Ba₂MoO₆Zr (space group P4/mmm) by HSE -> density ρ 6.61 g/cc, decomposition energy (negative if stable) 11 meV atom⁻¹
C₆PbSi₂Ti₉ (space group P6₃/mmc) by r²SCAN -> incompressibility 180 GPa
MnN₂Si (space group Pna2₁) by r²SCAN -> incompressibility 193 GPa
HfTiCrMn3 (space group R3m) by r²SCAN -> incompressibility 84 GPa
CuFeO₅Rh₂ (space group Cmc2₁) by r²SCAN+U -> stabilization energy of the most stable spin configuration found, collinear or not, relative to the trial's own configuration 6.2 meV per magnetic atom, noncollinear stabilization energy with the crystal structure held fixed 2.0 meV per magnetic atom, noncollinear stabilization energy relative to the most stable collinear configuration 6.2 meV per magnetic atom, EFM − E_min (minimum over collinear and non-collinear orders) 169 meV per magnetic atom
MoNi₄P (space group Cmcm) by r²SCAN (remark: the magnetic order is undecided) -> net spin moment 0.2 Bohr magnetons per atom
Al₃C₃Tm (space group P6₃/mmc) by HSE06, on r²SCAN's cells (remark: 4f levels left out) -> pressure coefficient of the HSE06 band gap -9.5 meV per GPa, HSE06 band gap volume deformation potential 1.65 eV
IrNi₂O₅ (space group P2₁/c) by r²SCAN+U -> ΔEf -1.0 eV/atom
C38-type AlGeMn by r²SCAN -> density ρ 5.76 g/cc, E_coh per atom 3.76 eV/atom, DOS at the Fermi level 0.306 per eV per atom [experiment: density 5.65 g/cm³ (tetragonal)]
O₁₂SiV₅ (space group P2/m) by r²SCAN+U -> V/N 9 Å3/atom
HfN₄Ti₂ (space group C2/m) by r²SCAN -> V/N 13 Å3/atom
BaMg3O4 (space group Aem2) by r²SCAN -> V/N 13 Å3/atom
TlBa2IrTa2O9 (space group P-3m1) by HSE -> calculated minimum vertical gap between the valence and conduction bands 3.15 eV
CaNi (space group R3̄m) by r²SCAN -> V/N 25 Å3/atom
VO2(M2) (space group C2/m) by r²SCAN+U -> incompressibility 215 GPa [experiment: VO2 (C2/m): bulk modulus 129.1 GPa (nanostructure, X-ray diffraction in a diamond anvil cell)]
ordered Zr₀.₅Ti₀.₅CuAl (space group I4̄2d) by r²SCAN -> incompressibility 117 GPa